Simulation summary

B-Ta₂O₅ in C2/c, no. 15, [100] axis strained uniaxially by +2.25% / hybrid DFT (HSE06) / lattice constant a: 13.11 Å / lattice constant b: 4.843 Å / lattice constant c: 5.510 Å / density: 8.645 g/cm³ / mean distance to the nearest neighbour: 1.899 Å / shortest distance from Ta to its first shell of neighbours: 1.842 Å; vs experimental value: Ta2O5 (C2/c): a = 12.785, b = 4.854, c = 5.528 Å (X-ray powder diffraction, on the paper's own axes); unstrained Ta2O5 (phase not stated): density 8.2 g/cm³ (given as specific gravity)